DFT results

Q: What does SevenNet-l3i5 (machine-learned potential) give for kyanite (Al2SiO5) (space group P-1)?
A: The enthalpy of formation is -2.93 eV atom⁻¹.
Experimentally, it has a formation enthalpy of -2594 kJ/mol (298 K, NIST-JANAF thermochemical tables).

Q: What does MACE-MPA-0 (machine-learned potential) give for ZnCdAl₄O₈ (space group F-43m)?
A: The enthalpy of formation is -2.67 eV atom⁻¹.

Task: estimate the PBE+D3(BJ) result for In₄Se₃S (space group P3m1).
Answer: enthalpy of formation -0.51 eV atom⁻¹

Task: estimate the DFT (r2SCAN) result for EuBi₃ (space group P4/mmm).
Answer: enthalpy of formation -0.51 eV atom⁻¹

Task: estimate the DFT-LDA result for Hf2ZrGeO8 (space group Amm2) (remark: doubtful: it includes the strain energy of another functional's geometry).
Answer: enthalpy of formation -3.26 eV atom⁻¹

Q: What does LAK give for HgZnSe₂ (space group P3m1) (remark: doubtful: it includes the strain energy of another functional's geometry)?
A: The enthalpy of formation is -0.42 eV atom⁻¹.

Task: estimate the DFT (PBEsol) result for α-BiFeO₃.
Answer: enthalpy of formation -1.27 eV atom⁻¹

Task: estimate the DFT (PBEsol) result for CuAl2-type Ta₂Ni (space group I4/mcm).
Answer: enthalpy of formation -0.24 eV atom⁻¹

Task: estimate the DFT (PBE) result for CaAgIn₁₀ (space group P6/mmm).
Answer: enthalpy of formation 0.08 eV atom⁻¹

Task: estimate the DFT-LDA result for MgGeN₂ (space group R3m).
Answer: enthalpy of formation -0.67 eV atom⁻¹

Task: estimate the revPBE result for InVO₄ (space group Cmmm).
Answer: enthalpy of formation -1.71 eV atom⁻¹

Q: What does DFT (PBEsol) give for a 2D slab of GeSSe?
A: The enthalpy of formation is -0.20 eV atom⁻¹.

Task: estimate the DFT (PBE) result for RuCoSi₄ (space group R-3m).
Answer: enthalpy of formation -0.33 eV atom⁻¹

Q: What does DFT (PBE) give for CrW₃N₄ (space group R-3m) (remark: doubtful)?
A: The enthalpy of formation is -0.02 eV atom⁻¹.

Q: What does MACE-MPA-0 (machine-learned potential) give for Sr₂HfSnO₆ (space group P4/mmm) (P4mm before relaxation)?
A: The enthalpy of formation is -2.93 eV atom⁻¹.

Q: What does SevenNet-l3i5 (machine-learned potential) give for GeSi₃O₈ (space group C2)?
A: The enthalpy of formation is -2.50 eV atom⁻¹.

Task: estimate the DFT (PBEsol) result for GaRu₂Al (space group Fm-3m).
Answer: enthalpy of formation -0.47 eV atom⁻¹

Q: What does RPBE give for Ge₂BiSb₃Se₈ (space group C222) (remark: doubtful: it includes the strain energy of another functional's geometry)?
A: The enthalpy of formation is -0.11 eV atom⁻¹.

Task: estimate the DFT-LDA result for CuZnS₂ (space group P-6m2) (remark: doubtful: it includes the strain energy of another functional's geometry).
Answer: enthalpy of formation -0.35 eV atom⁻¹

Task: estimate the DFT (PBE) result for Ho2SmMn2Si7 (space group Amm2).
Answer: enthalpy of formation -0.53 eV atom⁻¹

Task: estimate the PW91 result for Lu₃Mn₃Ga₂Si (space group P-6) (magnetic ordering: ferromagnetic) (remark: doubtful: it includes the strain energy of another functional's geometry).
Answer: enthalpy of formation -0.34 eV atom⁻¹

Task: estimate the DFT (r2SCAN) result for W4S4Se3Te (space group Pm) (remark: doubtful: it includes the strain energy of another functional's geometry).
Answer: enthalpy of formation -0.71 eV atom⁻¹

Task: estimate the DFT-LDA result for MgHfO₃ (space group Cmce) (remark: doubtful: it includes the strain energy of another functional's geometry).
Answer: enthalpy of formation -3.51 eV atom⁻¹

Q: What does AM05 give for Hg₅STe₄ (space group I4/mmm)?
A: The enthalpy of formation is -0.21 eV atom⁻¹.